Computed values

Task: estimate the GGA-PBEsol result for Pd5Sn in C2/m.
Answer: mean atomic volume 15.3 Å³ per atom

Q: What does PET-OMat-S (machine-learned potential) give for Ge3PbSSe3 in Cm, no. 8?
A: The mean atomic volume is 25.1 Å³ per atom.

Task: estimate the r²SCAN result for Rh2ScTe2Y in P-4m2, no. 115.
Answer: mean atomic volume 21.8 Å³ per atom

Q: What does EAM (force field) give for Cu2Pd3 in C2/m, no. 12?
A: The mean atomic volume is 13.8 Å³ per atom.

Q: What does MACE-MPA-0 (machine-learned potential) give for BLiSe2 in I-42d, no. 122?
A: The mean atomic volume is 18.1 Å³ per atom.

Task: estimate the GGA-PBEsol result for La2Y3GaSe4 in Cm.
Answer: mean atomic volume 25.3 Å³ per atom

Task: estimate the r²SCAN result for Fe2Ni5Pd2 in C2/m, no. 12.
Answer: mean atomic volume 11.9 Å³ per atom

Q: What does HSE06+D3 give for ordered Sn0.5Ge0.5SSe in P1, no. 1?
A: The mean atomic volume is 23.3 Å³ per atom.

Q: What does MACE-MPA-0 (machine-learned potential) give for B2C2FeMn3 in Pm, no. 6 (remark: doubtful: it relaxed to a cell whose proportions differ from the given one's by over 8%)?
A: The mean atomic volume is 7.4 Å³ per atom.

Q: What does HSE give for CoCu16Ru in C2/m, no. 12 (remark: doubtful)?
A: The mean atomic volume is 12.2 Å³ per atom.

Task: estimate the MACE-MPA-0 (machine-learned potential) result for Co11NiRu2Zn2 in I4/mmm, no. 139.
Answer: mean atomic volume 11.7 Å³ per atom

Task: estimate the TM result for AgAuPt8 in P2/m, no. 10.
Answer: mean atomic volume 15.4 Å³ per atom

Task: estimate the r²SCAN result for Br6CaCsIn in P312, no. 149.
Answer: mean atomic volume 41.2 Å³ per atom

In the lab, Ti2Sn (P63/mmc) shows a volume of 17.81 Å³/atom (diffraction).
Task: estimate the BEEF-vdW result for Ti2Sn in I4/mmm.
Answer: mean atomic volume 18.5 Å³ per atom

Q: What does r²SCAN give for Ge2Ru3SiZr3 in P-62m, no. 189?
A: The mean atomic volume is 16.2 Å³ per atom.

Q: What does GGA-PBEsol give for GaMgPd4Y6 in I4/mmm, no. 139?
A: The mean atomic volume is 21.8 Å³ per atom.